Simulation summary

Compound; Symmetry; Theory; Remark; ΔH_f [eV atom⁻¹]; expt.
ordered Sn₀.₀₆₂₅Si₀.₄₃₇₅Ge₀.₅; No. 8; LDA; doubtful: it includes the strain energy of another functional's geometry; 0.0; -
BiRuTi2O6; R3; PBE; -; -1.9; -
ZrSiC₂; No. 156; LDA; doubtful: it includes the strain energy of another functional's geometry; 0.0; -
ZrTa₂NbN₄ (zirconium tantalum niobium nitride); No. 156; rev-vdW-DF2; doubtful: it includes the strain energy of another functional's geometry; -1.0; -
Al₃PAs₂; No. 44; PBEsol+D3(BJ); -; -0.4; -
TiGeSi₂O₈; No. 44; MS2; doubtful: it includes the strain energy of another functional's geometry; -2.5; -
Ca₂BiNbO₆ (calcium bismuth niobium oxide); No. 38; PBEsol; -; -2.4; -
Al₂NAs; No. 115; PBE; -; -0.6; -
Co3Pt2Ni3; P4mm; PET-OMat-S (machine-learned potential); -; -0.1; -
In₂Al₅Sb₇ (indium aluminum antimonide); No. 119; PBE+D3; doubtful: it includes the strain energy of another functional's geometry; -0.1; -
antimony telluride; No. 166; LDA; -; -0.1; formation enthalpy = -59.05 kJ/mol (powder, 298 K, EMF with glycerol electrolyte)
SnZnSSe; No. 187; rev-vdW-DF2; -; -0.5; -
TaSi₅C₅Sn; No. 8; MACE-MPA-0 (machine-learned potential); -; 0.1; -
WMoS₃Se; No. 156; r2SCAN+rVV10; doubtful: it includes the strain energy of another functional's geometry; -0.9; -
IrNiSi (iridium nickel silicide); No. 38; MACE-MPA-0 (machine-learned potential); -; -0.5; -
ordered Ga₀.₅Al₀.₅Bi; No. 156; LDA; doubtful: it includes the strain energy of another functional's geometry; 0.1; -
CuAsSe₂; No. 122; PET-OMAD-S (machine-learned potential); -; 0.0; CuAsSe2 (phase not stated): formation enthalpy = -73.8 kJ/mol, or -0.191 eV/atom (298 K, EMF)
AuB₃Sb₃; No. 6; PBE; -; 0.6; -
Ca₂HfCrO₆ (calcium hafnium chromium oxide); No. 6; PBE+U; -; -3.1; -
Cs₂AuInBr₆ (cesium gold indium bromide); No. 139; MACE-MPA-0 (machine-learned potential); -; -1.2; -
AuCuP (gold copper phosphide); No. 129; PET-OMat-S (machine-learned potential); -; 0.2; -
InGaAlN₃ (indium gallium aluminum nitride); No. 156; PET-OMat-S (machine-learned potential); -; -0.6; -
CaAg4PSb; R3m; PBE; -; -0.2; -
NaLiBa₂Pd₂H₆; No. 164; PBE; -; -0.4; -